DFT results

PBE+D3(BJ) predicts that Cu₂WS₄ (#111) (+1.5% (001) biaxial strain) has an ε_zz (z normal to the (001) plane) of -0.879 %.
PET-OMAD-S (machine-learned potential) gives ZrTaTi₂Si₄ (#47) (remark: without LO-TO splitting) an ω_max(Γ) of 392 cm^-1.
hybrid DFT (HSE06) predicts that MnNiF₄ (#65) has a theoretical electronic band gap of 4.1 eV.
DFT (PBEsol) predicts that RuCo (#166) (in the unit cell of RuIr) has a DOS within ~0.2 eV of E_F of 1.427 states/eV per atom, an average Fermi velocity of 3.110 10⁵ m/s, a spin polarisation of the electronic states near the Fermi level of -23.06 %, a largest single-site spin moment (m_max) of 1.749 Bohr magnetons, a direction-averaged Drude plasma frequency of 6.199 eV and an ω_p (basal plane) of 6.715 eV.
HSE06+D3(BJ) gives WSTe (R3m) (R3m order with 55% unlike pairs) a theoretical electronic band gap of 1.4 eV.
rigid-ion Morse (force field) gives ordered Ba₀.₅Sr₀.₅TiO₃ (#123) (P4/mmm configuration, 33% heteroatomic pairs) (remark: doubtful) an energy difference ΔE with respect to the I4mm ordered configuration of -5.665 meV atom⁻¹.
DFT (PBE) predicts that ordered Mg₀.₅Zn₀.₅Al₂O₄ (#216) (remark: doubtful: it includes the strain energy of another functional's geometry) has an enthalpy of formation of -2.8 eV atom⁻¹.
EAM (force field) predicts that Fe₂CoPd (#123) (-0.5% (001) biaxial strain) has an average volume per atom of 12 Å³ per atom.
DFT (r2SCAN) gives TiSiO₄ (#22) (remark: doubtful) an electron effective mass m* of 2.13 m_e.
PET-OMAD-S (machine-learned potential) gives Hf₃Si₃N₈ (#174) a G_Hill of 51.04 GPa, an E_Hill of 137.4 GPa, a single-crystal elastic constant C11 of 201.7 GPa, a single-crystal elastic constant C12 of 136.6 GPa, a single-crystal elastic constant C13 of 82.33 GPa and a single-crystal elastic constant C33 of 348.2 GPa.
TPSS predicts that SnMgO₂ (#11) (-1.5% (001) biaxial strain) (remark: doubtful) has a hole conductivity effective mass (directional harmonic mean) of 1.253 m_e.
DFT (PBEsol) predicts that ordered W₀.₅Mo₀.₅O₃ (#4) (-1% (001) biaxial strain) has an electron effective mass m* of 0.42 m_e.
PET-OMAD-S (machine-learned potential) predicts that TaWC₂ (#123) (remark: without LO-TO splitting) has an ω_max(Γ) of 614 cm^-1.
DFT (r2SCAN) gives PbCdS₂ (#156) (P = 1 GPa) an electron effective mass m* of 0.42 m_e.
DFT (PBEsol) predicts that Li₂SnF₆ (#162) (under uniaxial strain of -0.5% in the [112̄0] direction) has an electron effective mass m* of 0.79 m_e.
PET-OMat-S (machine-learned potential) predicts that SnSi₅C₆ (#156) has an average volume per atom of 11 Å³ per atom.
DFT (r2SCAN) predicts that In₂VPO₈ (#38) (+1.2% (001) biaxial strain) has a longest In–neighbour distance in the first coordination sphere of 2.283 Å and an ε_zz (z normal to the (001) plane) of -1.073 %.
PET-MAD-S 1.6 (machine-learned potential) gives HfZr₅N₆ (#187) an average volume per atom of 12 Å³ per atom.
rSCAN predicts that CdAl (Fd-3m) (remark: doubtful) has a DOS within ~0.2 eV of E_F of 0.346 states/eV per atom.
DFT (PBEsol) gives SiGe (P3m1) (remark: without LO-TO splitting) an ω_max(Γ) of 478 cm^-1. Measurements on Si0.5Ge0.5 (diamond-type random alloy, Fd-3m) find a highest zone-centre phonon of 490 cm⁻¹ (film, 300 K, Raman scattering).
DFT (PBEsol) predicts that CuAg (#221) (remark: without LO-TO splitting) has an ω_max(Γ) of 202 cm^-1.
r2SCAN+rVV10 gives InB5N3P3 (Amm2) a hole conductivity effective mass (directional harmonic mean) of 0.193 m_e.
DFT (PBEsol) gives ordered Cd₀.₅Zn₀.₅S₀.₂Te₀.₈ (#8) (+2% (100) biaxial strain) a unit-cell parameter a of 35.11 Å, a b of 4.427 Å, a lattice parameter c of 7.677 Å, a mass density of 5.507 g cm⁻³, an average distance from each atom to its closest neighbor of 2.616 Å and a minimum distance from Cd to its nearest neighbors of 2.514 Å.
DFT (r2SCAN) gives CsMnI₃ (#194) a unit-cell parameter a of 8.283 Å, a lattice parameter c of 6.946 Å, a mass density of 4.575 g cm⁻³ and an average distance from each atom to its closest neighbor of 3.155 Å. When it is measured, a = 8.19, c = 6.958 Å (diffraction).
DFT (r2SCAN) predicts that LiSbSe₂ (#141) (-0.75% (100) biaxial strain) has an E(ε) − E(0) of 0.967 meV atom⁻¹ and an average in-plane stress (σ_xx + σ_yy)/2 (tensile > 0) of -0.928 GPa.
DFT-LDA gives Ge₂CO₂ (#119) (-0.8% (001) biaxial strain) an average volume per atom of 11 Å³ per atom.
DFT-LDA predicts that WNbS3Te (P3m1) (remark: doubtful: it includes the strain energy of another functional's geometry) has an enthalpy of formation of -0.9 eV atom⁻¹.
PBE+U predicts that YW₂CoO₈ (#3) has an average volume per atom of 13 Å³ per atom.
DFT (PBE) predicts that marcasite FeTe₂ (under uniaxial strain of +1% in the [010] direction) has a lowest zone-center optical phonon frequency (negative if imaginary) of 110.1 cm^-1.
PET-MAD-S 1.6 (machine-learned potential) predicts that BiTe (#166) (+1.5% (0001) biaxial strain) (remark: doubtful: it relaxed to a cell whose proportions differ from the given one's by over 8%) has an average volume per atom of 34 Å³ per atom. When unstrained BiTe (P-3m1) is measured, the volume is 33.89 Å³/atom (diffraction).
MACE-MPA-0 (machine-learned potential) gives Cd₂WC₂ (#44) (remark: doubtful: it relaxed to a cell whose proportions differ from the given one's by over 8%) an average volume per atom of 18 Å³ per atom.
DFT (PBEsol) predicts that K (Im-3m) has a DOS within ~0.2 eV of E_F of 0.728 states/eV per atom and an average Fermi velocity of 8.464 10⁵ m/s.